Simulation summary

compound	symmetry	case	experimental value	theory	remark	result
Al₃Cd₂InO₈	R-3m	-	-	GGA-PBEsol	-	directionally averaged long-wavelength refractive index 2.040; birefringence (ne − no) 0.128
NbPt2SSe5	P3m1	-	-	HSE	doubtful: it includes the strain energy of another functional's geometry	E_form -0.61 eV per atom
Ge₂O₆Zr	P-31m	-	-	r²SCAN	without LO-TO splitting	highest Γ-point phonon frequency 767 cm^-1
Al₂NiRh	R3m	-	-	r²SCAN+rVV10	-	cell volume per atom 13.4 Å3/atom
AsCd₄I₂Sb	I-4	-	-	GGA-PBEsol	-	E_form -0.28 eV per atom
chalcopyrite LGSe	-	-	-	DFT-LDA	-	c13 38.15 GPa; c33 58.63 GPa; c44 27.18 GPa; Poisson's ratio (Voigt–Reuss–Hill average) 0.319; polycrystalline longitudinal sound velocity 3.906 km/s; S-wave velocity of the polycrystalline material 2.015 km/s
Cr3Si-type Nb₃Pt	-	-	-	HSE	-	E_form -0.50 eV per atom
VGaF6	R-3	+1.5% biaxial strain in the (0001) plane	-	HSE	-	net spin moment 0.25 μB/atom
IrMo₇	I4/mmm	-	-	r²SCAN	-	electronic density of states near the Fermi level (within about 0.2 eV) 0.962 states/eV per atom
Cd₃MgSe₆Zn₂	P3m1	+2.4% (11-20) biaxial strain, out-of-plane dimension fixed	-	GGA-PBEsol	-	lowest zone-centre optic mode frequency (negative when imaginary) 23.92 cm^-1
CuAu-ordered Ga₀.₅Al₀.₅As	P-4m2	at p = 1 GPa	-	GGA-PBEsol	-	change in cell volume -1.347 %
GaLi₂LuS₄	I-4	-	-	PET-OMat-S (machine-learned potential)	-	cell volume per atom 22.6 Å3/atom
InLuOY₂	P4/mmm	at p = 15 GPa	-	r²SCAN+rVV10	-	cell volume per atom 18.4 Å3/atom
Cu₆TaVZn₄	I4/mmm	at p = 15 GPa	-	GGA-PBEsol	-	electronic density of states near the Fermi level (within about 0.4 eV) 0.453 states/eV per atom
Br₃Cs₂CuFr₂	Cmmm	-	-	vdW-DF2	doubtful	directionally averaged hole effective mass (harmonic mean) 2.039 m_e
HfPt2Se5Te	P3m1	-0.8% biaxial strain in the (0001) plane	-	vdW-DF3-opt2	-	cell volume per atom 23.0 Å3/atom
strontium carbonate	R3m	ε_[1-100] = +1%, uniaxial	unstrained SrCO3 (Pnma): static permittivity = 8.85 (powder, 298 K, dielectric measurement at 200 kHz)	r²SCAN	-	static εr 8.0
aluminium niobate	F-43m	-	-	DFT-LDA	doubtful: it includes the strain energy of another functional's geometry	E_form -3.01 eV per atom
Al₃AsP₂	P3m1	+1.5% [1-100] uniaxial strain, lateral dimensions fixed	-	WC	-	E_strain 2.165 meV atom⁻¹; uniaxial stress (tension positive) 2.179 GPa
gallium vanadate	Cmcm	-	-	GGA-PBEsol	-	mean electronic dielectric constant ε∞ 4.442; mean κ_lat (T = 300 K) 11.62 W/m-K; direction-averaged lattice contribution to the thermal conductivity at room temperature with every element isotopically pure 11.68 W/m-K; directionally averaged long-wavelength refractive index 2.108
Cl₄In₃O₄V	Fmm2	-	-	rVV10	-	calculated E_gap 0.22 eV
GaIn₂O₆Sc	P-6m2	-	-	PET-OMat-S (machine-learned potential)	-	c44 73.30 GPa; Poisson's ratio (Voigt–Reuss–Hill average) 0.319; polycrystalline longitudinal sound velocity 6.489 km/s; S-wave velocity of the polycrystalline material 3.343 km/s; elastic Debye temperature θD 478.6 K
2H-niobium disulphide	-	ε_[11-20] = +2%, uniaxial	-	MS-B86bl	-	electronic density of states near the Fermi level (within about 0.2 eV) 0.905 states/eV per atom
AlGa₃O₈Zn₂	R-3m	+3% (0001) biaxial strain, out-of-plane dimension fixed	-	GGA-PBEsol	-	average in-plane stress (σxx + σyy)/2 (tensile > 0) 12.08 GPa